First-principles data

We ran HSE on manganese gallium nitride (space group Pm-3m) (spins ferromagnetic) and found that its theoretical band gap E_g is 0.00 eV.
When C15 ScAl2 (space group Fd-3m) (+3% biaxial strain in the (001) plane) is calculated with WC, the DOS within ~0.2 eV of E_F is 0.629 states/eV per atom, the ΔE vs. the undeformed cell is 20.73 meV per atom and the mean in-plane stress σ_∥ (positive = tensile) is 5.778 GPa.
When CuNa2SbI6 (space group P4/m) is calculated with PET-MAD-S 1.6 (machine-learned potential), the Hill-averaged shear modulus G_H is 6.75 GPa, the Hill Young's modulus E_H is 18.52 GPa, the elastic stiffness constant C11 is 30.33 GPa, the elastic stiffness constant C12 is 22.38 GPa, the elastic stiffness constant C13 is 16.02 GPa and the elastic stiffness constant C33 is 50.49 GPa.
We ran GGA-PBEsol on thiogallate-type cadmium aluminum selenide (+2.4% biaxial strain in the (001) plane) and found that its theoretical minimum direct band gap is 1.949 eV. In the lab, unstrained CdAl2Se4 (I-4) shows a band gap of 3.08 eV (13 K, optical energy gap).
When NbCrN2 (space group P4/mmm) (+1.5% uniaxial strain along [100]) is calculated with DFT-LDA, the magnetic moment per atom is 0.57 μB per atom.
We ran GGA-PBEsol on Pd2Au3In2Si3 (space group P2/m) and found that its crystal density is 10.58 g/cm³, its avg. NN distance r_NN is 2.573 Å, its a-axis lattice constant is 6.323 Å, its b-axis lattice constant is 2.842 Å, its c-axis length is 9.950 Å and its cell angle beta (conventional cell) is 101.2 °.
When zinc tin nitride (space group F-43m) is calculated with GGA-PBEsol (remark: doubtful: it includes the strain energy of another functional's geometry), the energy relative to the ordered R3m structure is 7.796 meV per atom.
We ran GGA-PBE on Ta4V2C3N3 (space group P-62m) and found that its DOS within ~0.4 eV of E_F is 0.552 states/eV per atom.